Computed values

According to PBEsol+SOC, Fe2CoNi3 (P-3m1) has a magnetic moment per atom of 1.41 μB/atom.

At the PBEsol level, Mn2TaB4(010) surface (Immm) (6.2 Å thick) shows a magnetic moment per atom of 0.51 μB/atom.

At the MS-PBEl level, BaRuO3 (Imma) (remark: doubtful) shows a magnetic moment per atom of 0.38 μB/atom. In experiments on BaRuO3 (3C cubic perovskite, Pm-3m), the saturation moment per atom is 0.16 μB.

According to vdW-DF, Zn2Ni6Pt(100) surface (C2/m) (11.3 Å thick) has a magnetic moment per atom of 0.27 μB/atom.

At the PBEsol+U+SOC level, SmRhO3 (Pnma) shows a magnetic moment per atom of 0.99 μB/atom.

According to r2SCAN+D3(BJ)-ATM, VCsSe2(001) surface (C2/c) (10.6 Å thick) has a magnetic moment per atom of 0.50 μB/atom.

According to r2SCAN, SnFe2Sr3O9 (P-3m1) has a magnetic moment per atom of 0.53 μB/atom.

At the r2SCAN level, the (010) surface of FeIr5 (Cm) (6.8 Å film) shows a magnetic moment per atom of 0.74 μB/atom.